BaSe3 (#113) by rev-vdW-DF2 → mean atomic volume 29.1 A^3/atom; vs experiment: volume 28.15 Å³/atom (diffraction)
B2NAs (#115), -1.6% axial strain in the [001] direction by DFT-PBEsol → strain energy 3.090 meV atom⁻¹, stress along the uniaxial loading direction (positive for tension) -6.385 GPa